First-principles data

AuCu2Ga (Fm-3m)
functional: DFT-PBEsol
calculated density: 11.93 g/cc
nearest-neighbor distance averaged over all atoms: 2.611 Å
cell parameter a: 6.030 Å
mean bond length between the Au site and its 8 nearest neighbours: 2.611 Å

C2SiTi (P3m1)
functional: PET-MAD-S 1.6 (machine-learned potential)
average volume per atom: 11.7 A^3/atom

Al4As5B2P (Cm)
functional: HSE06@PBE
calculated E_gap: 1.01 eV

L21 MnNi2Sb
functional: DFT-PBE
electronic density of states near the Fermi level (within about 0.2 eV): 0.581 states/eV per atom
mean Fermi velocity ⟨vF⟩: 4.334 10⁵ m/s
spin polarization near the Fermi level: -10.80 %
highest spin magnetic moment among all atomic sites: 3.569 μB

ferroelectric LiNbO3 (R3c), +1.2% (11-20) biaxial strain
functional: PET-MAD-S 1.6 (machine-learned potential)
average volume per atom: 10.7 A^3/atom
experiment: unstrained LiNbO3 (R3c): volume 10.62 Å³/atom (293 K, diffraction)

In (I4/mmm), +3% (001) biaxial strain
functional: PBE+D3(BJ)
calculated E_gap: 0.00 eV
experiment: unstrained In (I4/mmm): band gap 0 eV (a metal, no gap)

Al3PSb2 (Imm2)
functional: PBE0
calculated direct gap Eg,dir: 2.259 eV

Cd2Cu3MgO6 (P4mm), external pressure of 3 GPa
functional: rev-vdW-DF2
electronic density of states near the Fermi level (within about 0.4 eV): 0.301 states/eV per atom

HfO8TiV2 (Cmm2)
functional: hybrid DFT (HSE06)
highest spin magnetic moment among all atomic sites: 1.026 μB

VZr (Pm-3m)
functional: DFT-PBEsol
remark: not the ground state
average volume per atom: 17.8 A^3/atom

AlBN2 (Cm), -0.5% (001) biaxial strain
functional: PW91
remark: doubtful
harmonic average of the effective mass of holes over crystal directions: 0.950 mₑ

AsGa4N2P (Pm), +1.6% (010) biaxial strain
functional: DFT-PBEsol
calculated E_gap: 0.00 eV

Cr3FeO6 (R3)
functional: DFT-PBEsol
remark: doubtful
electron effective mass m*: 4.49 mₑ

Al
functional: DFT (r2SCAN)
average volume per atom: 15.9 A^3/atom
experiment: volume 16.60 Å³/atom (diffraction)

Ga5In2P7 (R3m)
functional: DFT-PBE
electron effective mass m*: 0.08 mₑ

As3Ga2PSb2 (Pm)
functional: DFT (r2SCAN)
remark: doubtful: it includes the strain energy of another functional's geometry
formation energy per atom: -0.16 eV per atom